First-principles data

We ran DFT-r2SCAN on the scandium zinc nitride Sc3Zn3N (space group Fd-3m) and found that its G is 84 GPa and its modulus of elasticity is 202 GPa.

When the (13-41) surface of Li3Mg22ZrGe13 (space group R3) is calculated with DFT-r2SCAN (remark: on the Mg12Zr side of (13−41), with the saddle 0.62 eV below the gas), the dissociative adsorption barrier of gas-phase NH3 (r2SCAN) is 0.00 eV.

When NaAgBeSiS4 (space group I-4) is calculated with DFT-r2SCAN, the bulk elastic modulus is 59 GPa.

We ran r²SCAN, against HSE06's band edges on an oxygen-site vacancy in SrLaAlTiO6 (space group R3) and found that its O vacancy donor level below the CBM is 0.67 eV and its deepest defect level measured from the nearest band edge is 1.09 eV.

Experimentally, MnSbS2Br (C2/m) has a volume of 23.38 Å³/atom (diffraction). When MnSbS2Br (space group C2/m) is calculated with r²SCAN+rVV10, the average volume per atom is 22.8 Å^3/atom.

When intermetallic Ti4Fe3Co(11-26) (space group R-3m) is calculated with DFT-r2SCAN, the WF is 3.65 eV.

When La24OTe45I(001) (space group Cm) is calculated with DFT-r2SCAN (remark: on the OTe10I side of (001), N next to La, H to O), the r²SCAN co-adsorption energy of adjacent NH3 fragments is -0.64 eV.

We ran r²SCAN+rVV10 on Sr24RuSi8O7 (space group P-1) and found that its G is 29 GPa and its modulus of elasticity is 71 GPa.

We ran r²SCAN+rVV10 on the sodium zirconium tin sulfide Na2ZrSnS4 (space group P2/c) and found that its G is 30 GPa and its modulus of elasticity is 75 GPa.

When GdFe15InSi15O48 (space group P1) is calculated with r²SCAN+U, the magnetic moment per atom is 0.34 μB per atom.

We ran DFT-HSE06 on the thallium gallium oxide TlGa3O6 (space group Pna2_1) and found that its calculated minimum direct band gap is 2.69 eV and its calculated energy gap including spin-orbit interaction is 2.70 eV.

When Lu2BiO3Cl3 (space group P2_1/m) is calculated with PBE0, the heat of formation is -2.54 eV/atom.

When SrH2Te2O8 (space group P2_1/c) is calculated with DFT-r2SCAN, the average volume per atom is 12.2 Å^3/atom.

When NaGe10MoTe8Se4(10-12) (space group P3m1) is calculated with DFT-r2SCAN, the γ_surf is 0.23 J m⁻².

We ran DFT-r2SCAN on BaCaSn (space group Pnma) and found that its average volume per atom is 38.1 Å^3/atom.

When the (010) surface of Na2FeAlO4 (space group Pc) is calculated with r²SCAN+U, the γ_surf is 1.21 J m⁻².

When the (001) surface of La4ON (space group P4/nmm) is calculated with PET-MAD, on structures that it relaxed and DFT didn't (remark: on the LaO side of (001), N next to La, H to O), the NH3 dissociation final-state energy E_FS (adjacent fragments, ML potential energies and geometries) is 0.25 eV.

When Fe2TcTl (space group Cmcm) is calculated with DFT-r2SCAN, the volumetric mass density is 10.39 g/cm³, the decomposition energy ΔE_d (compound minus competing phases) is 116 meV/atom, the E_coh per atom is 4.30 eV/atom and the density of states at the Fermi level is 0.61 per eV per atom.

We ran DFT-r2SCAN on intermetallic Cu2Al3 (space group P-3m1) and found that its Fermi velocity (RMS average) is 10.67 10⁵ m/s.

When the radium cerium osmium oxide Ra2CeOsO6 (space group P6_3/mmc) is calculated with DFT-r2SCAN, the average volume per atom is 16.1 Å^3/atom.

When the magnesium vanadium sulfide Mg3VS4 (space group Cmmm) is calculated with DFT-r2SCAN, the bulk elastic modulus is 84 GPa.

When the (211) surface of Mo5PtGe2 (space group I4/mcm) is calculated with DFT-r2SCAN, the γ_surf is 2.17 J m⁻².

When TaMo13As (space group P4/nmm) is calculated with DFT-r2SCAN, the surface energy weighted by Wulff facet area fractions is 0.62 J m⁻², the percentage of total facet area from the dominant form in the equilibrium morphology is 85 %, the flatness of the Wulff polyhedron is 10.36, the equilibrium crystal shape (ECS) elongation is 1 and the sphericity of the equilibrium crystal shape is 0.43.

We ran r²SCAN+rVV10 on Ba3Ge5Si (space group P31m) and found that its heat of formation is -0.60 eV/atom.

When the lutetium hafnium sulfide Lu4HfS8 (space group C2/m) is calculated with r²SCAN+D4, the volumetric mass density is 6.11 g/cm³.

We ran DFT-r2SCAN on intermetallic NiCuZn2 (space group Pmmn) and found that its bulk elastic modulus is 151 GPa.

We ran DFT-HSE06 on Li2CaLuMgAlN4 (space group Pc) and found that its calculated minimum direct band gap is 2.06 eV and its calculated energy gap including spin-orbit interaction is 2.01 eV.

In the lab, B2O3 (hexagonal, P3121) shows a formation enthalpy of -1272.8 kJ/mol (298 K). We ran DFT-r2SCAN on B2O3 (space group P63/mcm) and found that its heat of formation is -2.49 eV/atom.

When the actinium magnesium germanide Ac4Mg7Ge6 (space group C2/m) is calculated with DFT-r2SCAN, the magnetic moment per atom is 0.06 μB per atom.

When RbNiVO4 (space group R-3) is calculated with r²SCAN+U, the G is 24 GPa and the modulus of elasticity is 64 GPa.

We ran DFT-r2SCAN on the manganese palladium germanide Mn4Pd2Ge3 (space group Amm2) and found that its site magnetic moment (max.) is 3.99 μ_B, its magnetisation μ_0M is 0.70 T, its absolute value of the spin polarization at E_F is 4 % and its lowest energy among non-FM spin configurations, referenced to FM is -4.2 meV per magnetic atom.

When CuInSiS4 (space group I-4) is calculated with DFT-HSE06, the calculated minimum direct band gap is 2.87 eV and the calculated energy gap including spin-orbit interaction is 2.86 eV.